Computed values

crystal & space group & case & functional & remark & result & experiment \\
\hline
La$_3$NiPd & C2/m & - & r²SCAN+rVV10 & the magnetic order is undecided & largest atomic moment 0.10 μB; magnetisation 0.06 T; size of the spin polarisation at Fermi level 0.00 % & - \\
Y2RuO6 & P21/c & - & r²SCAN & - & bulk modulus 84 GPa & - \\
MgZn4Se5 & I-4 & - & r²SCAN+rVV10 & - & volume 23.1 Å³/atom & - \\
anti-NiAs-type niobium nitride & - & - & r²SCAN, at 300 K with vibrations & - & volume at 300 K with vibrations by r2SCAN 10.74 Å³ per atom & volume = 10.55 Å³/atom (diffraction) \\
Ba3MgIr2O9 & P63/mmc & (11-20) surface & r²SCAN & - & surface energy 0.97 J/m2 & - \\
Zr$_3$SnO$_8$ & I$\bar{4}$2m & - & HSE & - & highest vibration at Γ, without the longitudinal shift, in HSE06 732 cm⁻¹; strength of the strongest infrared line in HSE06 3383 km/mol per formula unit; strength per volume of all the infrared lines in HSE06 97.58 km/mol per Å³; share of the strongest infrared line in the strength of all, in HSE06 26 % & - \\
CaMn$_3$Al$_9$(010) slab & C2/m & - & r²SCAN & - & surface energy 1.28 J/m2 & - \\
Cu$_2$SiS$_3$ & P2$_1$/c & - & r²SCAN & - & density 3.79 g/cm³; energy above competing phases 44 meV/atom; cohesive energy 4.07 eV/atom & Cu2SiS3 (hexagonal (wurtzite), P63mc): density = 3.81 g/cm³ (experimental, not X-ray) \\
Hf6ON & R-3 & (2-1-13) surface & r²SCAN & - & surface energy 2.03 J/m2 & - \\
SrMg2Ga2N4 & Cm & - & r²SCANh & - & static dielectric constant 15.2 & - \\
Cu$_2$MgSiSe$_2$S$_2$ & Pmn2$_1$ & temperature: 600, bands: hse06, carriers: electrons, doping: 19 & strained cells' stresses (r²SCAN) & - & longitudinal modulus, as AMSET was given it 110 GPa & - \\
SrRu$_4$Sb$_{12}$ & Im$\bar{3}$ & - & r²SCAN & - & spin polarisation of the current, negative for the minority spin 0.00 %; lowest plasma frequency of any direction 1.59 eV; highest plasma frequency of any direction 1.59 eV; resistivity times mean free path 57.5 10⁻¹⁶ Ω m²; resistivity times mean free path, along the best axis 57.5 10⁻¹⁶ Ω m²; resistivity times mean free path, along the worst axis 57.5 10⁻¹⁶ Ω m² & - \\
pilsenite (Bi$_4$Te$_3$) & R$\bar{3}$m & - & r²SCAN+D4 & - & density 8.27 g/cm³; energy above competing phases -6 meV/atom; states at Fermi level 0.02 per eV per atom & density = 8.45 g/cm³ (pilsenite) \\
geikielite (magnesium titanate) & R$\bar{3}$ & - & HSE & - & calculated least direct gap 5.34 eV & band gap = 3.7 eV (geikielite) \\
K$_3$DyNb$_2$O$_8$ & P$\bar{3}$m1 & - & HSE & 4f levels left out & calculated least direct gap 6.01 eV & - \\
La3CSb & Cmcm & - & r²SCAN & the magnetic order is undecided & net magnetic moment 0.31 μB/atom & - \\
murdochite-type Ni$_6$MnO$_8$ & Fm$\bar{3}$m & - & Boltzmann equation in r²SCAN+U & without scattering by spins & ratio of the best direction's lattice thermal conductivity to the worst's at 300 K by the Boltzmann equation in r2SCAN+U 1.00; lattice thermal conductivity in its worst direction at 300 K by the Boltzmann equation in r2SCAN+U 16.74 W/(m K); mean lattice thermal conductivity in r2SCAN+U at 300 K 16.74 W/(m K) & - \\
ZrSi2O6 & C2/c & - & r²SCAN & without LO-TO splitting & highest zone-center phonon frequency 1109 cm-1 & - \\
MnZrO$_3$ & R3c & - & r²SCAN & - & largest atomic moment 4.08 μB; magnetisation 0.00 T; lead of parallel spins over the best other order -48 meV per magnetic atom & - \\
Ti$_3$GeO$_8$(100) slab & Cmmm & - & r²SCAN & - & surface energy 0.65 J/m2 & - \\
monoclinic erbium uranium carbide (Er₄UC₄) & C2/m & - & r²SCAN & - & volume 17.5 Å³/atom & - \\
Ag$_9$AlS$_6$ & P1 & - & r²SCAN & - & formation energy -0.32 eV/atom & - \\
ZnAl$_2$GeN$_4$ & Pmn2$_1$ & temperature: 300, bands: hse06, carriers: electrons, doping: 19 & derived from AMSET without the carriers' screening of phonons (r²SCAN's bands fitted to HSE06's, with spin-orbit coupling), and from the phonons' Boltzmann equation (r²SCAN) & - & peak figure of merit with electrons at 300 K for the calculated lattice 0.0021 & - \\
Cd$_2$Si$_2$As$_3$P(11$\bar{1}$) slab & C2 & - & r²SCAN & - & surface energy 0.67 J/m2 & - \\